First-principles data

| crystal | symmetry | system | theory | remark | result | observed |
|---|---|---|---|---|---|---|
| Co3ZrO5 | Cm | - | r2SCAN+U | - | net spin moment 0.00 μB/atom | - |
| Mn3Si | I4mm | - | r2SCAN | - | formation energy from the elements -0.22 eV atom⁻¹ | Mn3Si (Fm-3m): formation enthalpy = -103 kJ/mol (298 K) |
| LiCuMg3Se4 | P-43m | no spin | r2SCAN | - | average volume per atom 23.7 Å³/atom | - |
| CuZnSn | F-43m | - | r2SCAN | - | B0 86 GPa | - |
| CaCo2Zn3 | P6/mmm | - | r2SCAN | - | average volume per atom 16.0 Å³/atom | - |
| Sc5Pt2 | C2/c | - | r2SCAN | - | net spin moment 0.00 μB/atom | - |
| BaCa2O3 | P-3m1 | - | r2SCAN | - | average volume per atom 15.8 Å³/atom | - |
| Pd2InF7 | P-1 | - | r2SCAN | - | D_calc 5.46 g cm⁻³; energy relative to competing phases 44 meV/atom; cohesion energy 3.60 eV atom⁻¹ | - |
| ScMg3Pd4BiTe3 | P-43m | - | r2SCAN+rVV10 | - | average volume per atom 21.6 Å³/atom | - |
| NiSn2O5 | Cmcm | - | r2SCAN+U+rVV10 | - | formation energy from the elements -1.68 eV atom⁻¹ | - |
| GdAsO3 | P63/mmc | - | HSE06 | - | formation energy from the elements -2.07 eV atom⁻¹ | - |
| MgHfVN3 | P21/m | - | r2SCAN | - | D_calc 7.94 g cm⁻³; energy relative to competing phases 59 meV/atom; cohesion energy 6.03 eV atom⁻¹; density of states at the Fermi energy 0.16 per eV per atom | - |
| PbTiO4 | P4/nbm | - | r2SCAN+rVV10 | - | formation energy from the elements -1.98 eV atom⁻¹ | - |
| Be3AlN3 | P63/mmc | - | HSE06 | - | computed Eg^dir 6.89 eV | - |
| In2AlO4 | P-1 | - | r2SCAN | - | computed band gap 0.29 eV | - |
| MnCrTa2N2 | P4mm | - | PBEsol | - | average volume per atom 10.8 Å³/atom | - |
| LaFeSnO5 | C2/m | - | r2SCAN+U+rVV10 | - | largest site-resolved magnetic moment 3.98 μ_B; magnetisation μ0M 0.00 T; E(lowest non-FM order) − E(FM) -126 meV per magnetic atom | - |
| SrV3Si2 | P4/mmm | - | r2SCAN | - | net spin moment 0.00 μB/atom | - |
| TaPt2B | P-3m1 | - | r2SCAN | - | formation energy from the elements -0.55 eV atom⁻¹ | - |
| CuMnF4 | P21/c | - | r2SCAN | - | computed band gap 0.41 eV | - |
| MgZnBeO3 | Cc | - | r2SCAN | - | formation energy from the elements -2.46 eV atom⁻¹ | - |
| CuCo2O3 | R3m | - | r2SCAN+U | - | B0 152 GPa | - |
| Ru3Rh | P63/mmc | - | PBEsol | - | shear modulus μ 196 GPa; Young's modulus 491 GPa | - |
| 2H-VS2 | - | (0001) facet | r2SCAN+rVV10 | - | E_surf 0.18 J/m² | - |
| Bi2SiS5 | P212121 | - | r2SCAN+rVV10 | - | average volume per atom 26.0 Å³/atom | - |
| α-AgGaO2 | R-3m | - | r2SCAN+rVV10 | - | average volume per atom 11.8 Å³/atom | AgGaO2 (Pna21): volume = 13.59 Å³/atom (293 K, diffraction) |
| Na3TbHfO5 | P2/c | - | r2SCAN | - | formation energy from the elements -2.91 eV atom⁻¹ | - |
| Hf3O5 | P21 | - | r2SCAN | the magnetic order is undecided | net spin moment 0.02 μB/atom | - |
| ClF5 | I4 | - | r2SCAN | - | average volume per atom 14.6 Å³/atom | - |
| spinel AlV2O4 | Fd-3m | - | r2SCAN | - | average volume per atom 10.0 Å³/atom | volume = 9.82 Å³/atom (diffraction) |
| Cs3Ba2Be3F13 | P63/m | - | diffusion Monte Carlo on cohesion (with LDA's fixed nodes) | - | cohesive energy E_coh from diffusion quantum Monte Carlo 5.00 eV atom⁻¹ | - |
| Ti5Co2ZnC5 | P4/mmm | - | PBEsol | the magnetic order is undecided | net spin moment 0.15 μB/atom | - |